First-principles data

monoclinic NbIrSi2 (P2_1/m, no. 11), external pressure of 6 GPa by PBEsol => lattice parameter along the a axis 4.561 Å, unit-cell parameter b 4.051 Å, unit-cell parameter c 6.077 Å, calculated density 10.24 g/cc, mean nearest-neighbour (NN) spacing 2.426 Å, mean bond length between the Ir site and its 6 nearest neighbours 2.479 Å
double perovskite Ba2NiMoO6 (Fm-3m, no. 225) by PBE => lattice parameter along the a axis 8.117 Å, calculated density 6.524 g/cc, mean nearest-neighbour (NN) spacing 2.145 Å [measured: a = 8.049 Å (diffraction)]
monoclinic CTe3S (Cm, no. 8) by rev-vdW-DF2 => lattice parameter along the a axis 13.79 Å, unit-cell parameter b 3.398 Å, unit-cell parameter c 10.57 Å, calculated density 5.881 g/cc, mean nearest-neighbour (NN) spacing 2.371 Å, conventional unit cell angle β 103.2 deg
NbSnS4, freestanding sheet by PBE => lattice parameter along the a axis 3.556 Å, unit-cell parameter b 6.489 Å, mean nearest-neighbour (NN) spacing 2.505 Å, geometric thickness (center to center of the outermost atoms) 2.890 Å
SnPtSe4, freestanding sheet, in-plane uniaxial ε = +2.4%, ⊥ shortest lattice translation by PBE => lattice parameter along the a axis 3.797 Å, unit-cell parameter b 6.748 Å, mean nearest-neighbour (NN) spacing 2.579 Å, geometric thickness (center to center of the outermost atoms) 2.976 Å, shortest Pt–X distance (X in the first shell) 2.544 Å, longest Pt–X distance (X = first-shell neighbor) 2.549 Å
Dy2MnZn2Ge6 (Cmcm) by PBE => lattice parameter along the a axis 5.793 Å, unit-cell parameter b 24.70 Å, unit-cell parameter c 5.783 Å
Si3Ge2Sn (P3m1), +1% uniaxial strain along [0001] by PBE => lattice parameter along the a axis 4.056 Å, unit-cell parameter c 10.12 Å, calculated density 4.009 g/cc, mean nearest-neighbour (NN) spacing 2.465 Å, shortest Ge–X distance (X in the first shell) 2.424 Å, longest Ge–X distance (X = first-shell neighbor) 2.579 Å
monoclinic InAl2N3 (Cm, no. 8), (100) plane strained biaxially by +1.6% by PBE => lattice parameter along the a axis 11.94 Å, unit-cell parameter b 3.306 Å, unit-cell parameter c 7.869 Å, calculated density 4.666 g/cc, mean nearest-neighbour (NN) spacing 1.955 Å, shortest Al–X distance (X in the first shell) 1.863 Å
orthorhombic Mn3Co2Si3 (Cmcm, no. 63) by PBE => lattice parameter along the a axis 11.43 Å, unit-cell parameter b 6.693 Å, unit-cell parameter c 4.722 Å
AgGaSn (I4mm) by PBEsol => lattice parameter along the a axis 3.133 Å, unit-cell parameter c 12.21 Å, calculated density 8.216 g/cc, mean nearest-neighbour (NN) spacing 2.885 Å, shortest Ga–X distance (X in the first shell) 2.793 Å, longest Ga–X distance (X = first-shell neighbor) 3.176 Å
Ta4MoC5 (R-3m), +0.75% biaxial strain in the (10-10) plane by PBEsol => lattice parameter along the a axis 3.120 Å, unit-cell parameter c 38.47 Å, calculated density 13.43 g/cc, mean nearest-neighbour (NN) spacing 2.207 Å, shortest Ta–X distance (X in the first shell) 2.204 Å, longest Ta–X distance (X = first-shell neighbor) 2.232 Å
hexagonal VMoS2Se2 (P-6m2, no. 187), (0001) plane strained biaxially by +0.8% by PBE+D3(BJ) => lattice parameter along the a axis 3.232 Å, unit-cell parameter c 12.22 Å, calculated density 5.542 g/cc, mean nearest-neighbour (NN) spacing 2.442 Å, shortest Se–X distance (X in the first shell) 2.467 Å, longest Se–X distance (X = first-shell neighbor) 2.467 Å
tetragonal Pb4SnS3Te2 (I4mm, no. 107) by LDA => lattice parameter along the a axis 4.304 Å, unit-cell parameter c 30.13 Å, calculated density 7.729 g/cc, mean nearest-neighbour (NN) spacing 2.892 Å
orthorhombic AgNa4Cl5 (Immm, no. 71), (001) plane strained biaxially by -3% by PBEsol => lattice parameter along the a axis 3.832 Å, unit-cell parameter b 5.394 Å, unit-cell parameter c 20.13 Å, calculated density 3.010 g/cc, mean nearest-neighbour (NN) spacing 2.697 Å, shortest Cl–X distance (X in the first shell) 2.697 Å
rhombohedral Sb2Se2Te (R3m, no. 160) by PBE+D3(BJ) => lattice parameter along the a axis 4.108 Å, unit-cell parameter c 28.58 Å, calculated density 6.309 g/cc, mean nearest-neighbour (NN) spacing 2.909 Å, shortest Se–X distance (X in the first shell) 2.824 Å, longest Se–X distance (X = first-shell neighbor) 3.007 Å [measured: a = 4.112, c = 29.495 Å (diffraction)]
tetragonal Ti2AgIn (P4mm, no. 99) by LDA => lattice parameter along the a axis 3.282 Å, unit-cell parameter c 6.304 Å, calculated density 7.785 g/cc, mean nearest-neighbour (NN) spacing 2.774 Å
GaAl2PAs2 (Cm) by PBEsol => lattice parameter along the a axis 13.13 Å, unit-cell parameter b 3.963 Å, unit-cell parameter c 5.597 Å, calculated density 3.837 g/cc, mean nearest-neighbour (NN) spacing 2.396 Å, conventional unit cell angle β 115.2 deg
wurtzite InSb by PBE => lattice parameter along the a axis 4.662 Å, unit-cell parameter c 7.670 Å, calculated density 5.443 g/cc, mean nearest-neighbour (NN) spacing 2.860 Å, shortest Sb–X distance (X in the first shell) 2.860 Å, longest Sb–X distance (X = first-shell neighbor) 2.869 Å [measured: InSb (P63mc): a = 4.571, c = 7.522 Å (nanostructure, X-ray diffraction); InSb (zincblende, F-43m): density 5780 kg/m³ (298 K)]
hexagonal Na2MnGe3O9 (P6_3/m, no. 176) by PBE+U => lattice parameter along the a axis 6.710 Å, unit-cell parameter c 10.35 Å
trigonal ordered Cd0.5Zn0.5S0.75Se0.25 (P3m1, no. 156), (0001) plane strained biaxially by +3% by PBEsol => lattice parameter along the a axis 4.094 Å, unit-cell parameter c 12.98 Å, calculated density 4.679 g/cc, mean nearest-neighbour (NN) spacing 2.423 Å, shortest Zn–X distance (X in the first shell) 2.325 Å, longest Zn–X distance (X = first-shell neighbor) 2.446 Å
trigonal SnGe3Si8 (P3m1, no. 156), +1% strain applied along the [0001] axis by PBE => lattice parameter along the a axis 3.972 Å, unit-cell parameter c 19.74 Å, calculated density 3.455 g/cc, mean nearest-neighbour (NN) spacing 2.419 Å, shortest Sn–X distance (X in the first shell) 2.524 Å, longest Sn–X distance (X = first-shell neighbor) 2.629 Å
tetragonal CoNiIn2 (P4/mmm, no. 123), (001) plane strained biaxially by -2.4% by PBEsol => lattice parameter along the a axis 3.034 Å, unit-cell parameter c 6.362 Å, calculated density 9.844 g/cc, mean nearest-neighbour (NN) spacing 2.667 Å, shortest In–X distance (X in the first shell) 2.663 Å, longest In–X distance (X = first-shell neighbor) 2.679 Å
SnPSe3 (P21/c) by PBE => lattice parameter along the a axis 6.954 Å, unit-cell parameter b 7.856 Å, unit-cell parameter c 12.03 Å, calculated density 4.723 g/cc, mean nearest-neighbour (NN) spacing 2.355 Å, conventional unit cell angle β 124.2 deg [measured: a = 6.81, b = 7.679, c = 11.706 Å (diffraction structure determination, on the paper's own axes), density 5.056 g/cm³ (single crystal, calculated from X-ray cell)]
orthorhombic FeCoF4 (Cmmm, no. 65) by PBE => lattice parameter along the a axis 6.690 Å, unit-cell parameter b 6.787 Å, unit-cell parameter c 3.243 Å, calculated density 4.302 g/cc, mean nearest-neighbour (NN) spacing 2.024 Å, shortest Fe–X distance (X in the first shell) 2.008 Å
hexagonal LuRe6Sn6 (P6/mmm, no. 191) by PBEsol => lattice parameter along the a axis 5.463 Å, unit-cell parameter c 9.275 Å, calculated density 13.88 g/cc, mean nearest-neighbour (NN) spacing 2.809 Å
BiCrO2F2 (C2/c) by PBE+U => lattice parameter along the a axis 12.24 Å, unit-cell parameter b 4.987 Å, unit-cell parameter c 5.757 Å, conventional unit cell angle β 102.5 deg
hexagonal PbZnS2 (P-6m2, no. 187), external pressure of 0.5 GPa by rev-vdW-DF2 => lattice parameter along the a axis 3.874 Å, unit-cell parameter c 16.89 Å, calculated density 5.092 g/cc, mean nearest-neighbour (NN) spacing 2.462 Å, shortest Zn–X distance (X in the first shell) 2.240 Å, longest Zn–X distance (X = first-shell neighbor) 2.240 Å
trigonal MgCdZnO3 (P3m1, no. 156) by PBEsol => lattice parameter along the a axis 3.348 Å, unit-cell parameter c 16.39 Å, calculated density 5.221 g/cc, mean nearest-neighbour (NN) spacing 2.016 Å
tetragonal BaAl2HfO6 (P4/mmm, no. 123) by PBEsol => lattice parameter along the a axis 3.727 Å, unit-cell parameter c 7.428 Å, calculated density 7.497 g/cc, mean nearest-neighbour (NN) spacing 1.989 Å
tetragonal Bi2O2Se (I4/mmm, no. 139), (110) plane strained biaxially by +2.4% by PBEsol => lattice parameter along the a axis 3.896 Å, unit-cell parameter c 12.44 Å, calculated density 9.310 g/cc, mean nearest-neighbour (NN) spacing 2.516 Å, shortest O–X distance (X in the first shell) 2.328 Å, longest O–X distance (X = first-shell neighbor) 2.328 Å [measured: unstrained Bi2O2Se (tetragonal layered, I4/mmm): a = 3.88, c = 12.16 Å]
orthorhombic NdLaCo10 (Pmmm, no. 47), (100) plane strained biaxially by -1% by PBE => lattice parameter along the a axis 4.009 Å, unit-cell parameter b 4.912 Å, unit-cell parameter c 8.593 Å, calculated density 8.562 g/cc, mean nearest-neighbour (NN) spacing 2.508 Å, shortest La–X distance (X in the first shell) 2.871 Å
triclinic ordered Sn0.25Ge0.25Si0.5O2 (P1, no. 1), -0.8% strain applied along the [001] axis by PBE => lattice parameter along the a axis 5.357 Å, unit-cell parameter b 5.584 Å, unit-cell parameter c 7.268 Å, calculated density 2.957 g/cc, mean nearest-neighbour (NN) spacing 1.678 Å, shortest Sn–X distance (X in the first shell) 1.930 Å